| Crystal | Space group | System | Method | Remark | Result | lab value |
|---|---|---|---|---|---|---|
| RuTe7S4O28 | P1, no. 1 | - | r2SCAN+rVV10 | - | shear modulus 22 GPa; Young's modulus 54 GPa | - |
| AlZn2Cd2LiS6 | P21, no. 4 | - | r2SCAN+rVV10 | - | volume 21.2 Å³ per atom | - |
| Ta15C14 | Immm, no. 71 | - | DFT-r2SCAN | - | volume 11.4 Å³ per atom | - |
| MAX-phase niobium germanium carbide | - | - | DFT-r2SCAN | - | shear modulus 108 GPa; Young's modulus 276 GPa | - |
| (103)-oriented AlGa2Ti3 surface | P4/mmm, no. 123 | slab: large | the study of adsorption in BEEF-vdW (on RPBE's structures) | - | spread of the adsorption energy of H over BEEF-vdW's ensemble 0.07 eV; spread of the adsorption energy of N over BEEF-vdW's ensemble 0.30 eV; spread of the adsorption energy of H less that of N over BEEF-vdW's ensemble 0.26 eV | - |
| SnPbCa2Se4 | Imm2, no. 44 | - | r2SCAN+rVV10 | - | density 5.54 g/cm³; energy above competing phases 25 meV/atom; cohesive energy 4.16 eV/atom | - |
| Re4W3Ta2Ti | R-3m, no. 166 | - | DFT-r2SCAN | - | volume 15.7 Å³ per atom | - |
| layered LiCrO2 | R-3m | (10-17) surface | DFT-r2SCAN | - | surface energy 1.31 J/m² | - |
| TiRbO3 | C2/m, no. 12 | - | DFT-r2SCAN | - | volume 16.0 Å³ per atom | - |
| Mg2GeTe4 | I-4, no. 82 | - | r2SCAN+rVV10 | - | volume 32.7 Å³ per atom | - |
| zinc orthovanadate | P4332, no. 212 | - | DFT-r2SCAN | - | magnetic moment 0.00 μB per atom | - |
| Y2CF2 | P-3m1, no. 164 | - | DFT-r2SCAN | - | calculated least direct gap 1.59 eV | - |
| BaSrS2 | R-3m | - | DFT-HSE06 | - | calculated least direct gap 3.52 eV; calculated band gap with spin-orbit coupling 3.16 eV | - |
| Os2Hf3Sb2 | I4/mmm, no. 139 | - | DFT-r2SCAN | - | volume 21.6 Å³ per atom | - |
| Al8ZrC7 | R-3m, no. 166 | - | DFT-HSE06 | - | calculated band gap 0.30 eV | - |
| NiCaO2 | R-3m, no. 166 | - | r2SCAN+U | - | formation energy -2.21 eV per atom | - |
| LuTbBr3 | C2/m, no. 12 | - | DFT-HSE06 | 4f levels left out | calculated band gap 1.25 eV | - |
| GaY2S | Cmcm, no. 63 | - | r2SCAN+rVV10 | - | formation energy -1.56 eV per atom | - |
| (101)-oriented CrNaF6 surface | Pnma, no. 62 | - | r2SCAN+U+rVV10 | - | surface energy 0.25 J/m² | - |
| UBa3O6 | R-3, no. 148 | - | r2SCAN+rVV10 | - | bulk modulus 82 GPa | - |
| (111)-oriented PtFe2B2 surface | Cmmm, no. 65 | - | DFT-r2SCAN | - | surface energy 1.80 J/m² | - |
| Li16Zn8Al16Se37S2 | P1 | (100) surface | r2SCAN+rVV10 | - | surface energy 0.67 J/m² | - |
| (001)-oriented SnHgCu2Se2S2 surface | C2, no. 5 | - | DFT-r2SCAN | - | surface energy 0.38 J/m² | - |
| chromium(III) oxide | R-3c, no. 167 | - | r2SCAN+U | - | volume 9.7 Å³ per atom | volume = 9.64 Å³/atom (diffraction) |
| Zn11Hg9Se16S4 | I-4, no. 82 | - | DD-r2SCANH with spin-orbit coupling | - | excess of the least direct gap over the band gap by DD-r2SCANH 0.00 eV | - |
| Zn10MgCuS11Cl | Pmc21, no. 26 | - | DFT-HSE06 | - | calculated band gap 2.50 eV | - |
| Be7HgTe8 | Cm, no. 8 | - | r2SCAN+rVV10 | - | density 5.57 g/cm³; energy above competing phases 41 meV/atom; cohesive energy 3.37 eV/atom | - |
| (001)-oriented GaCu3Ca4 surface | Pm, no. 6 | - | DFT-r2SCAN | - | surface energy 0.31 J/m² | - |
| Au2InAl2Sn | Cmc21 | - | DFT-r2SCAN | - | density 9.35 g/cm³; energy above competing phases 58 meV/atom; cohesive energy 3.57 eV/atom; states at Fermi level 0.20 per eV per atom | - |
| Co2Fe3Th | P6/mmm, no. 191 | - | DFT-r2SCAN | - | bulk modulus 141 GPa | - |
| La4O4TeF2 | I4/mmm, no. 139 | - | DFT-r2SCAN | - | volume 19.0 Å³ per atom | - |
| Ti13W2O32 | C2 | - | r2SCAN+rVV10 | - | density 5.05 g/cm³; energy above competing phases 26 meV/atom; cohesive energy 6.83 eV/atom | - |